Calculated properties

Task: estimate the HSE06 result for Hg5ZnS5Te (space group Cm).
Answer: mean electron mass 0.20 electron masses

Task: estimate the PET-OMat-S (machine-learned potential) result for Pt2Cu3Ag (space group P3m1, #156).
Answer: lowest optical phonon at the zone centre (negative if imaginary) 36.92 cm⁻¹

Task: estimate the PBEsol result for AlMoTi6C4 (space group P-6m2, #187).
Answer: lowest optical phonon at the zone centre (negative if imaginary) 35.90 cm⁻¹

Task: estimate the PET-MAD-S 1.6 (machine-learned potential) result for WZrHf2N4 (space group Pmm2, #25).
Answer: volume 11.1 Å³ per atom

Q: What does PBEsol give for VNb2 (space group I4/mmm) (remark: without LO-TO splitting)?
A: The top optical phonon is 206 cm⁻¹.

Q: What does MS1 give for ZrNi2Si2 (space group I4/mmm) (+0.75% uniaxial strain along [001])?
A: The volume is 13.5 Å³ per atom.
As measured, unstrained ZrNi2Si2 (I4/mmm) has a volume of 13.61 Å³/atom (diffraction).

Q: What does rev-vdW-DF2 give for Ti5TaSb2 (space group P-4m2)?
A: The energy of formation is -0.27 eV per atom.

Task: estimate the r2SCAN result for CoGaGe (space group F-43m).
Answer: elastic constant C44 47.73 GPa, Poisson's ratio (Hill average) 0.360, longitudinal speed of sound in a polycrystal 5.092 km/s, transverse speed of sound in a polycrystal 2.382 km/s and elastic Debye temperature 327.4 K

Task: estimate the PBEsol result for MgRbN3O6 (space group R3, #146).
Answer: computed band gap 2.65 eV

Task: estimate the EAM (force field) result for Al3NiMg2 (space group P63/mmc, #194).
Answer: volume 17.4 Å³ per atom

Q: What does GAM give for CaZn2WO6 (space group R3)?
A: The hole mass (harmonic mean over directions) is 1.998 m_e.

Task: estimate the PBEsol result for Ga3B2Sb5 (space group R3m, #160).
Answer: lowest optical phonon at the zone centre (negative if imaginary) 34.83 cm⁻¹, mean lattice thermal conductivity at 300 K 16.11 W/(m K), lattice thermal conductivity across the c axis at 300 K 18.66 W/(m K) and mean lattice thermal conductivity at 300 K with a single isotope of each element 16.66 W/(m K)

Task: estimate the r2SCAN result for Ta2O5 (space group Pmmn, #59) (-3% (001) biaxial strain, out-of-plane dimension fixed).
Answer: mean distance to the nearest neighbour 1.855 Å, shortest distance from O to its first shell of neighbours 1.815 Å and longest distance from O to its first shell of neighbours 2.145 Å

Q: What does r2SCAN+SOC give for Hf3Si4C7 (space group R3m, #160) (remark: doubtful: it includes the strain energy of another functional's geometry)?
A: The energy of formation is -0.20 eV per atom.

Task: estimate the PET-OMat-S (machine-learned potential) result for WNb3B4 (space group Cm, #8).
Answer: volume 11.3 Å³ per atom

Q: What does PBEsol give for MgBaK2P2 (space group P-4m2, #115)?
A: The mean electron mass is 0.19 electron masses.

Q: What does r2SCAN+SOC give for Ru3Ti2P2 (space group R3m, #160)?
A: The hole mass (harmonic mean over directions) is 0.334 m_e.

Task: estimate the TM result for GaBNSb (space group P3m1).
Answer: density of states within about 0.2 eV of the Fermi level 0.133 states/eV per atom, Drude plasma energy (in the basal plane) 3.076 eV, resistivity times mean free path, ρλ (mean over directions) 39.76 10⁻¹⁶ Ω m² and resistivity times mean free path, ρλ (in the basal plane) 31.61 10⁻¹⁶ Ω m²

Q: What does LDA give for Zr3N2 (space group R-3m, #166) (+2.4% strain along [1-100], no Poisson relaxation)?
A: The computed band gap is 0.00 eV.

Task: estimate the PBEsol result for AlP (space group P42/mnm) (-3% uniaxial strain along [001]).
Answer: computed band gap 1.62 eV
In the lab, unstrained AlP (phase not stated) shows a band gap of 2.5 eV (at 0 or 4 K).

Q: What does HSE06 give for SnSiGe2 (space group Pmn21)?
A: The computed band gap is 0.74 eV.

Task: estimate the r2SCAN result for CaC2-type YC2 (uniaxially strained by -2% along [110]).
Answer: lowest optical phonon at the zone centre (negative if imaginary) 316.9 cm⁻¹

Task: estimate the r2SCAN result for Mo2TiTaP4 (space group Pmm2, #25).
Answer: density of states within about 0.2 eV of the Fermi level 0.333 states/eV per atom

Task: estimate the HSE06 result for BaSi2 (space group P4332, #212) ((111) in-plane biaxial strain of -1%).
Answer: computed smallest direct gap 0.360 eV, energy relative to the unstrained cell 2.244 meV/atom and mean in-plane stress, positive in tension -1.451 GPa
Measurements on BaSi2 (Pnma) find a smallest direct gap of 1.39 eV (film, 500 nm, 295 K, direct absorption edge from photocurrent spectrum).

Task: estimate the PBEsol result for SrB2ZrS3O3 (space group P1).
Answer: computed smallest direct gap 2.378 eV

Q: What does PET-MAD-S 1.6 (machine-learned potential) give for Sn2CdZnP2As2 (space group C2, #5) (uniaxially strained by +2% along [001])?
A: The volume is 25.5 Å³ per atom.

Task: estimate the PBEsol result for PtGeS (space group Pca21, #29).
Answer: volume 16.8 Å³ per atom

Q: What does LAK give for Al2CoTi (space group P4/mmm, #123)?
A: The density of states within about 0.2 eV of the Fermi level is 0.667 states/eV per atom and the mean Fermi velocity is 3.342 10⁵ m/s.

Q: What does PBEsol give for SrSi2 (space group P63/mmc, #194)?
A: The energy of formation is -0.39 eV per atom.
Measurements on SrSi2 (I41/amd) find a formation enthalpy of -120.9 kJ/mol (298 K, Knudsen effusion mass spectrometry and weight loss).

Task: estimate the LDA result for Ba2SiS4 (space group P21/m, #11) (remark: doubtful: it includes the strain energy of another functional's geometry).
Answer: energy of formation -1.76 eV per atom

Task: estimate the PBEsol+DMFT result for Al6Ru3Ti2Hf (space group Imm2, #44).
Answer: largest lasting moment of a d shell in the paramagnet 0.012 μB and largest instantaneous moment of a d shell 1.611 μB

Q: What does vdW-DF3-opt2 give for Mg2HgZn2S5 (space group R3m) (remark: doubtful: it includes the strain energy of another functional's geometry)?
A: The energy of formation is -1.00 eV per atom.